Simulation summary

AuCuSn2 (P3m1), -2.4% (0001) biaxial strain by optB88-vdW -> density of states within about 0.4 eV of the Fermi level 0.345 states/eV per atom, mean in-plane stress, positive in tension -3.227 GPa
PbSrHf2O6 (P-6m2) by SevenNet-l3i5 (machine-learned potential) -> volume 15.8 Å³/atom
ScGa3O6 (Cm), +3% (001) biaxial strain by GFN1-xTB (tight binding) -> volume 11.2 Å³/atom
TiO2 (Fd-3m), -2.25% biaxial strain in (110), no Poisson relaxation by DFT (PBE) (remark: doubtful) -> hole mass (harmonic mean over directions) 1.203 m_e [lab value: unstrained TiO2 (anatase, I41/amd): hole mass 0.8 m_e]
In2GaSb3 (Imm2) by DFT-LDA -> lowest optical phonon at the zone centre (negative if imaginary) 42.16 cm⁻¹
YBi2O4Br (P4/mmm) by MACE-MPA-0 (machine-learned potential) -> volume 17.9 Å³/atom [lab value: volume 17.10 Å³/atom (diffraction)]
CsCu2Br3 (Cmcm), -3.6% biaxial strain in (001), no Poisson relaxation by DFT (PBE) -> mean distance to the nearest neighbour 2.647 Å, shortest distance from Cs to its first shell of neighbours 3.595 Å, longest distance from Cs to its first shell of neighbours 3.764 Å
BaSrTi2O6 (Fm-3m), +1.5% (001) biaxial strain by PET-OMat-S (machine-learned potential) -> energy relative to the unstrained cell 5.443 meV/atom, mean in-plane stress, positive in tension 4.456 GPa
KLaRu2O6 (P4/mmm), -3% (100) biaxial strain by DFT (PBEsol) (remark: doubtful) -> magnetic moment 0.00 μB/atom
ordered Ge1.5Si1.5N4 (R3) by DFT (PBEsol) -> electron effective mass 0.36 m_e
hexagonal MnTe, -3% (0001) biaxial strain by DFT (PBE) -> mean Fermi velocity 3.501 10⁵ m/s, largest spin moment on one atom 3.784 μB, mean in-plane stress, positive in tension -2.311 GPa [lab value: unstrained MnTe (P63/mmc): ordered moment 4.35 μB (single crystal, for Mn, single-crystal neutron diffraction at 90 K)]
BP, 2D sheet by GFN1-xTB (tight binding) (remark: without LO-TO splitting) -> highest zone-center phonon 911 cm-1
Li7NbO6 (R3) by PBE0@PBE -> calculated band gap 6.53 eV
HfHgGa (P-6m2) by SCAN -> density of states within about 0.4 eV of the Fermi level 0.385 states/eV per atom
Co2Pd5Cu21 (P4/mmm) by DFT (PBE) -> largest spin moment on one atom 1.450 μB
BaSrZrTiO6 (Pmmm), -2.4% strain along the [010] axis, no transverse cell relaxation by CHGNet 0.3.0 (machine-learned potential) -> energy relative to the unstrained cell 6.827 meV/atom, uniaxial stress, positive in tension -6.771 GPa